SrCu₃O₄ (space group Cmmm)
functional: r2SCAN+U, quasi-harmonic to first order
mean linear thermal expansion at 300 K by r2SCAN+U: 12.0 10⁻⁶/K
mean linear thermal expansion from 300 to 1000 K by r2SCAN+U: 13.3 10⁻⁶/K
mean Grüneisen parameter at 300 K by r2SCAN+U: 0.97
thermal pressure coefficient at 300 K by r2SCAN+U: 2.47 MPa/K

ZrGeTe₄ (space group Cmc2₁), temperature: 600, bands: hse06, carriers: electrons, doping: 19
functional: strained cells' levels (r2SCAN, without spin-orbit coupling)
electrons' deformation potential: 1.6 eV

Ba₄Bi₃ (space group I-43d)
functional: r2SCAN+rVV10
volume: 42.5 Å³ per atom
experiment: volume = 41.94 Å³/atom (diffraction)

Hg₂GeSe₄ (space group I-4)
functional: HSE06, on the structure from r2SCANh
electronic permittivity in HSE06: 8.17

CaNi2Cu3 (space group Cmmm)
functional: r²SCAN
width of the hyperbolic range of photon energy: 0.00 eV
chroma C*: 1
lightness L*: 82
redness a*: -1
yellowness b*: 1
least plasma energy over polarisations: 3.55 eV

Nd₃GaO₆ (space group Cmc2₁)
functional: Boltzmann equation in the hybrid HSE06
share of the lattice thermal conductivity that is tunnelling between modes at 300 K by the Boltzmann equation in HSE06: 9.18 %
ratio of the best direction's lattice thermal conductivity to the worst's at 300 K by the Boltzmann equation in HSE06: 1.65
lattice thermal conductivity in its worst direction at 300 K by the Boltzmann equation in HSE06: 3.05 W/(m K)
mean width of the phonons, as a share of their frequency, in HSE06 at 300 K: 2.3 %
mean lattice thermal conductivity in HSE06 at 300 K: 3.94 W/(m K)

Ca₄GdSe₅ (space group I4/mmm)
functional: r²SCAN
shear modulus: 38 GPa
Young's modulus: 94 GPa

MgIn₂Bi (space group P4/mmm)
functional: r2SCAN+rVV10
net moment: 0.00 μB per atom